When MgZnO2 (alloy, P63mc) is measured, the band gap is 4.5 eV (film). HSE06@PBE predicts that a (100)-oriented surface of magnesium zinc oxide MgZnO2 (Pmn21) (4.9 Å film) has a calculated smallest direct gap of 4.004 eV. HSEsol predicts that the tungsten molybdenum silicide W2MoSi6 (C222) has a calculated smallest direct gap of 0.969 eV. HSE06@PBE gives ZrSiC2 (R3m) a calculated smallest direct gap of 1.835 eV. Measurements on bulk SiC (3C, F-43m) find a smallest direct gap of 6.0 eV (298 K). HSE03 predicts that the (10-10) surface of 4H-SiC (P63mc) (8.0 Å film, hydrogen-capped) has a calculated smallest direct gap of 3.528 eV. HSE06@PBE gives a (100)-oriented surface of Ga2AlNP2 (Imm2) (5.4 Å film) a calculated smallest direct gap of 1.093 eV. HSE06@PBE gives a (100)-oriented surface of cesium palladium iodide Cs2PdI6 (I4/mmm) (4.4 Å film) a calculated smallest direct gap of 1.740 eV. Experiment gives bulk SiO2 (P42/mnm) an optical gap of 8.75 eV (single crystal, 290 K, optical absorption threshold). HSE06@PBE predicts that a (110)-oriented surface of stishovite (SiO2) (P42/mnm) (8.9 Å film) has a calculated smallest direct gap of 5.434 eV. rev-vdW-DF2 gives a sheet of WSeTe (P63mc) (1 layer) a calculated smallest direct gap of 1.411 eV. r2SCAN+D3(BJ) gives a (11-20)-oriented surface of Zn5SeTe4 (R3m) (4.2 Å film) a calculated smallest direct gap of 2.880 eV. Experiment gives bulk GaSe (P63/mmc) a smallest direct gap of 1.97 eV (powder, diffuse reflectance). PBE0@PBE gives an atomically thin sheet of 2H β-GaSe (2 layers) a calculated smallest direct gap of 2.999 eV. HSE06@PBE predicts that a (001)-oriented surface of scheelite-type ZrSiO4 (10.6 Å film) has a calculated smallest direct gap of 6.214 eV. PBE0@PBE gives a (11-20)-oriented surface of gallium aluminum antimonide GaAlSb2 (P3m1) (11.0 Å film) a calculated smallest direct gap of 2.157 eV.